formula & space group & case & experiment & theory & remark & result \\
\hline
Ga₂AlPAs₂ & I4̄m2 & - & - & GGA-PBEsol & - & V/N 22 Å^3/atom \\
ZnCdSSe & Pm & +2% uniaxial strain along [010], other dimensions held & - & r2SCAN meta-GGA & - & average nearest-neighbor distance 2.446 Å; minimum first-shell coordination distance d_min of Cd 2.546 Å; largest Cd–ligand distance in the first coordination shell 2.650 Å \\
FeI₂ (iron(II) iodide) & - & two-dimensional (2D) nanosheet & - & HSE03 & doubtful: this k-mesh is coarse for a metal & work function Φ 5.2 eV \\
ScBa2TaO6 & P4/mmm & P4/mmm order with 67% unlike pairs & - & GGA-PBE & - & V/N 14 Å^3/atom \\
cadmium copper phosphide (Cd₃Cu₃P₄) & P4̄2m & at 8 GPa & - & GGA-PBE & - & calculated band gap 0.0 eV \\
Y₂VAs₂O₂ & P6̄m2 & at 2.5 GPa & - & GGA-PBE & - & ρ 5.598 g/cm3; average nearest-neighbor distance 2.188 Å; d_avg (As site to first-shell neighbours) 2.706 Å \\
In₇GaP₆As₂ & Pm & - & - & SCAN & doubtful: it includes the strain energy of another functional's geometry & E_form -0.3 eV/atom \\
Co₃Ni₄Cu₃ intermetallic & P3m1 & - & - & r2SCAN meta-GGA & - & magnetic moment 0.8 Bohr magnetons per atom \\
zirconium niobium vanadium nitride (ZrNb₄VN₆) & P3m1 & - & - & r2SCAN+rVV10 & - & mean density of states in a window of roughly ±0.4 eV centred on EF 0.522 states/eV per atom \\
LaPb2TaO6 & Fm-3m & - & - & SevenNet-0 (machine-learned potential) & without LO-TO splitting & highest optical phonon frequency at Γ 777 cm-1 \\
lead cadmium sulfide (PbCd₄S₅) & C2/m & - & - & SevenNet-l3i5 (machine-learned potential) & without LO-TO splitting & highest optical phonon frequency at Γ 250 cm-1 \\
titanium aluminum oxide (TiAlO₃) & R3c & - & - & MACE-MPA-0 (machine-learned potential) & - & C44 74.76 GPa \\
cubic potassium hexafluorosilicate & Fm3̄m & - & - & GGA-PBE & doubtful & lowest zone-center optical phonon frequency (negative if imaginary) 26.23 cm-1 \\
calcium zinc phosphide (CaZn₂P₂) & P3̄m1 & -1.5% biaxial strain in the (11-20) plane & - & GLLB-SC & - & directional harmonic mean hole mass ⟨1/mh*⟩⁻¹ 0.261 m₀ \\
PtSi (platinum silicide) & P6₃/mmc & - & PtSi (Pnma): formation enthalpy = -120 kJ/mol, or -0.62 eV/atom (298.15 K) & PET-OMat-S (machine-learned potential) & - & E_form -0.6 eV/atom \\
Au (gold) & Fm3̄m & - & volume = 16.88 Å³/atom (293 K, diffraction) & AM05 & - & V/N 17 Å^3/atom \\
MnCoPd₃Ni₃ intermetallic & P4̄m2 & - & - & SevenNet-l3i5 (machine-learned potential) & - & V/N 13 Å^3/atom \\
Tl₂InBi₃ intermetallic & P3̄m1 & - & - & GGA-PBEsol & - & calculated band gap 0.0 eV \\
Zr6CN5 & C2/m & +0.5% biaxial strain in the (010) plane & - & GGA-PBE & - & V/N 12 Å^3/atom \\
yttrium indium nitride (YInN₂) & R3̄m & - & - & GGA-PBE & - & calculated band gap 1.4 eV \\
HfZrO₄ (HZO) & P4̄m2 & - & - & GLLB-SC & - & electron band mass 1.13 m₀ \\
PbBrI & R3m & +1.2% biaxial strain in the (0001) plane & - & rev-vdW-DF2 & - & out-of-plane strain normal to (0001) -1.388 % \\
CsTlTiBr6 & P3m1 & - & - & GGA-PBEsol & - & average electronic part of the relative permittivity 4.863; static refractive index n(0) averaged over directions 2.205 \\
TiPt₂S₂Se₄ & - & two-dimensional (2D) nanosheet, +2% uniaxial strain along a shortest lattice vector, other dimensions held & - & SCAN & - & electron band mass 1.17 m₀ \\
SnGe & P63/mmc & at 4 GPa & - & GGA-PBE & - & mean density of states in a window of roughly ±0.2 eV centred on EF 0.531 states/eV per atom; enthalpy difference with respect to the I4̄m2 structure 48.01 meV per atom \\
thenardite (sodium sulfate) & - & - & volume = 12.67 Å³/atom (diffraction) & GGA-PBE & - & V/N 13 Å^3/atom \\
Si₂O₃H₂ & R3̄ & - & volume = 12.80 Å³/atom (29 K, diffraction) & r2SCAN+D3(BJ) & - & V/N 12 Å^3/atom \\
ZnTe (zinc telluride) & F4̄3m & +1.2% biaxial strain in the (001) plane & unstrained ZnTe (zincblende, F-43m): hole mass = 0.65 m_e (300 K) & WC & - & directional harmonic mean hole mass ⟨1/mh*⟩⁻¹ 0.152 m₀ \\
cubic lead zirconate & - & at 8 GPa & - & GGA-PBEsol & - & lowest zone-center optical phonon frequency (negative if imaginary) -141.0 cm-1 \\
Mg2SSe & P-4m2 & - & - & revPBE & doubtful & directional harmonic mean hole mass ⟨1/mh*⟩⁻¹ 0.657 m₀ \\
NaAsNI & R3m & - & - & GGA-PBEsol & - & V/N 19 Å^3/atom \\
LiPt₂ intermetallic & Fd3̄m & - & - & GGA-PBEsol & doubtful & mean density of states in a window of roughly ±0.2 eV centred on EF 0.399 states/eV per atom \\